{"formula": "tetragonal MoWFeSr3O9", "sg": "P4mm", "xc": "DFT-r2SCAN", "volume [Å³/atom]": 12.6}
{"formula": "tetragonal Pr4Na5Ge4O16F", "sg": "I-4", "xc": "DFT-HSE06", "remark": "4f levels left out", "theoretical least direct gap [eV]": 5.58}
{"formula": "orthorhombic Ni2Sm2Sr2TlO9", "sg": "Fmm2", "xc": "DFT-r2SCAN", "energy of formation [eV/atom]": -2.41}
{"formula": "trigonal SnMnGeO6", "sg": "P-31c", "xc": "r2SCAN+U", "remark": "without scattering by spins", "lattice thermal conductivity along a at 300 K by the Boltzmann equation in r2SCAN+U [W/(m K)]": 29.84, "lattice thermal conductivity along b at 300 K by the Boltzmann equation in r2SCAN+U [W/(m K)]": 29.84, "lattice thermal conductivity along c at 300 K by the Boltzmann equation in r2SCAN+U [W/(m K)]": 28.58, "lattice thermal conductivity in its best direction at 300 K by the Boltzmann equation in r2SCAN+U [W/(m K)]": 29.84, "mean lattice thermal conductivity with one isotope of each element at 300 K by the Boltzmann equation in r2SCAN+U [W/(m K)]": 30.56}
{"formula": "monoclinic Ga3ZnCdAs3S2", "sg": "Cm", "case": "donors: 5, acceptors: 5, bias: 0.3", "xc": "HSE06 with spin-orbit coupling, on the junction's k-mesh", "theoretical band gap of the junction's crystal, with spin-orbit coupling [eV]": 1.47}
{"formula": "tetragonal CuW8Ta5", "sg": "P4/mmm", "xc": "DFT-r2SCAN", "density [g/cm³]": 17.76, "energy above competing phases [meV/atom]": 54, "cohesive energy [eV/atom]": 7.73, "states at Fermi level [per eV per atom]": 0.48}
{"formula": "GeF4", "sg": "Cmce", "xc": "optB86b-vdW", "volume [Å³/atom]": 12.2, "observed": "GeF4 (I-43m): volume 16.50 Å³/atom (diffraction)"}
{"formula": "tetragonal Zn3Pd", "sg": "I4/mmm", "case": "spin-orbit: if heavy", "xc": "DFT-r2SCAN", "phonon-limited resistivity at 300 K along the best direction [μΩ cm]": 7.55, "ratio of the highest to the lowest resistivity by direction": 1.67, "phonon-limited resistivity at 77 K by Ziman's formula in r2SCAN, with any correction for spin-orbit coupling [μΩ cm]": 1.75, "rise of the phonon-limited resistivity with temperature at 300 K in r2SCAN, with any correction for spin-orbit coupling [% per K]": 0.347, "Drude lifetime of the electrons at 300 K in r2SCAN, with any correction for spin-orbit coupling [fs]": 10.8, "plasma energy in r2SCAN, with any correction for spin-orbit coupling [eV]": 7.19}
{"formula": "K2CuVSe2S2", "sg": "Fdd2", "xc": "DFT-HSE06", "theoretical band gap [eV]": 1.64}
{"formula": "tetragonal NiCs2O2", "sg": "I4/mmm", "case": "temperature: 300", "xc": "Boltzmann equation in r2SCAN+U", "mean width of the phonons, as a share of their frequency, at 300 K by the Boltzmann equation in r2SCAN+U [%]": 11.42}
{"formula": "triclinic Be7ZnCd2Te10", "sg": "P1", "xc": "r2SCAN+rVV10", "bulk modulus [GPa]": 56}
{"formula": "scheelite-type YAsO4", "xc": "r2SCAN, Reuss's bound at 300 K", "Reuss bulk modulus at 300 K by r2SCAN [GPa]": 150.9, "observed": "bulk modulus 149 GPa (powder, 295 K, synchrotron XRD in a diamond-anvil cell)"}